Simulation summary

At the optB88-vdW+SOC level, VTi$_{2}$Se$_{6}$ (R-3) (in the unit cell of SnTi$_{2}$Se$_{6}$) shows a density of states within about 0.2 eV of the Fermi energy of 0.614 states/eV per atom, a max. atomic spin moment m$_{s}$ of 1.311 μ_B and a largest orbital moment magnitude on any atom of 0.034 μ_B.

According to vdW-DF2, V$_{3}$C (Cmcm) has a density of states within about 0.2 eV of the Fermi energy of 0.590 states/eV per atom.

At the PBEsol+SOC level, MnOsAl (P4/nmm) shows a density of states within about 0.2 eV of the Fermi energy of 0.895 states/eV per atom.

At the r2SCAN+rVV10+SOC level, In$_{2}$Al$_{2}$N$_{3}$P (Pmm2) shows a density of states within about 0.2 eV of the Fermi energy of 0.063 states/eV per atom.

At the optB88-vdW level, NbRu$_{3}$ (I4/mmm) shows a density of states within about 0.2 eV of the Fermi energy of 1.101 states/eV per atom and a Fermi-surface average of v$_{F}$ of 4.386 10⁵ m/s.

At the vdW-DF-cx level, Ta$_{3}$S$_{2}$ (I4/mmm) shows a density of states within about 0.2 eV of the Fermi energy of 0.529 states/eV per atom.

At the rVV10 level, 3R-NbS$_{2}$ (+1% equibiaxial strain in (0001)) shows a density of states within about 0.2 eV of the Fermi energy of 1.040 states/eV per atom, a Fermi-surface average of v$_{F}$ of 1.986 10⁵ m/s, an E$_{strain}$ of 2.900 meV per atom and an avg. in-plane stress (+ = tension) of 2.163 GPa.

At the r²SCAN level, Ta$_{5}$Ru (C2/m) (+3% strain applied along the [010] axis) shows a density of states within about 0.2 eV of the Fermi energy of 0.642 states/eV per atom, an E$_{strain}$ of 9.892 meV per atom and a uniaxial stress σ (positive in tension) of 6.298 GPa.

At the GGA-PBEsol level, CaGe (Cmcm) (+1.5% equibiaxial strain in (001)) shows a density of states within about 0.2 eV of the Fermi energy of 0.468 states/eV per atom, an E$_{strain}$ of 3.625 meV per atom and an avg. in-plane stress (+ = tension) of 1.523 GPa.

At the rev-vdW-DF2 level, OsB2 (P63/mmc) shows a density of states within about 0.2 eV of the Fermi energy of 0.333 states/eV per atom.

According to r2SCAN+SOC, TiPtAl (P63/mmc) (+2.4% uniaxial strain along [11-20], other dimensions held) has a density of states within about 0.2 eV of the Fermi energy of 0.621 states/eV per atom.

According to mBEEF, Nb5Ru (P4/mmm) has a density of states within about 0.2 eV of the Fermi energy of 0.756 states/eV per atom.

At the HSE12+SOC level, InCu (Cmcm) shows a density of states within about 0.2 eV of the Fermi energy of 0.276 states/eV per atom and a Fermi-surface average of v$_{F}$ of 12.77 10⁵ m/s.

According to r²SCAN, LaAu$_{5}$ (F-43m) has a density of states within about 0.2 eV of the Fermi energy of 0.515 states/eV per atom, a free-carrier plasma energy averaged over all directions of 3.505 eV and a directionally averaged resistivity–mean free path product of 20.46 10⁻¹⁶ Ω m².

According to r²SCAN, IrIn$_{2}$ (C2/m) (under biaxial strain of +4.5% in the (001) plane, other dimensions fixed) has a density of states within about 0.2 eV of the Fermi energy of 0.480 states/eV per atom, an E$_{strain}$ of 52.84 meV per atom and an avg. in-plane stress (+ = tension) of 7.989 GPa.

At the GGA-PBEsol level, TiNi2Ge (P63/mmc) shows a density of states within about 0.2 eV of the Fermi energy of 0.697 states/eV per atom, a Voigt–Reuss–Hill shear modulus of 87.57 GPa, an E$_{VRH}$ of 227.5 GPa, an elastic constant C$_{11}$ of 330.1 GPa, an elastic constant C$_{12}$ of 152.1 GPa and an elastic constant C$_{13}$ of 105.2 GPa.

According to OFR2, CaAlLaGa (F-43m) (in the unit cell of CaMgLaGa) has a density of states within about 0.2 eV of the Fermi energy of 0.715 states/eV per atom and a Fermi-surface average of v$_{F}$ of 4.818 10⁵ m/s.

According to r2SCAN+rVV10, Y$_{4}$Sb$_{2}$S$_{3}$ (P-3m1) has a density of states within about 0.2 eV of the Fermi energy of 0.103 states/eV per atom.

As measured, W (Im-3m) has a product of resistivity and mean free path of 10.1 10⁻¹⁶ Ω m² (film, by Fuchs' model, Fuchs-Sondheimer fit of resistivity against thickness). As measured, unstrained W (Im-3m) has a plasma energy of 6.41 eV (Drude fit by eye to infrared optical constants), a plasma energy of 6.2 eV (295 K, Drude fit) and a plasma energy of 6.4 eV. At the r²SCAN level, W (+0.5% strain applied along the [111] axis) shows a density of states within about 0.2 eV of the Fermi energy of 0.400 states/eV per atom, a Fermi-surface average of v$_{F}$ of 8.560 10⁵ m/s, a free-carrier plasma energy averaged over all directions of 7.490 eV, an intraband plasma energy for polarisation parallel to the basal plane of 7.504 eV, a c-axis Drude plasma frequency of 7.463 eV and a directionally averaged resistivity–mean free path product of 8.953 10⁻¹⁶ Ω m².

According to MS-PBEl, Ti$_{2}$AgCu (P4mm) (in the unit cell of Hf$_{2}$AgCu) has a density of states within about 0.2 eV of the Fermi energy of 0.678 states/eV per atom and a Fermi-surface average of v$_{F}$ of 3.259 10⁵ m/s.

According to HSE, LaSr$_{4}$ (R-3m) has a density of states within about 0.2 eV of the Fermi energy of 1.073 states/eV per atom, a Voigt–Reuss–Hill shear modulus of 9.30 GPa, an E$_{VRH}$ of 22.98 GPa, an elastic constant C$_{11}$ of 32.95 GPa, an elastic constant C$_{12}$ of 7.91 GPa and an elastic constant C$_{13}$ of 3.31 GPa.

At the LDA level, Ir$_{4}$In$_{4}$AlB (C2/m) shows a density of states within about 0.2 eV of the Fermi energy of 0.321 states/eV per atom.

At the HSE level, NbRuCo$_{2}$ (P4/mmm) shows a density of states within about 0.2 eV of the Fermi energy of 0.545 states/eV per atom and a Fermi-surface average of v$_{F}$ of 5.085 10⁵ m/s.

According to HSE, TiCu$_{3}$ (Fm-3m) has a density of states within about 0.2 eV of the Fermi energy of 0.684 states/eV per atom, a Fermi-surface average of v$_{F}$ of 3.919 10⁵ m/s, a Voigt–Reuss–Hill shear modulus of 35.33 GPa, an E$_{VRH}$ of 97.77 GPa, an elastic constant C$_{11}$ of 225.7 GPa and an elastic constant C$_{12}$ of 59.20 GPa.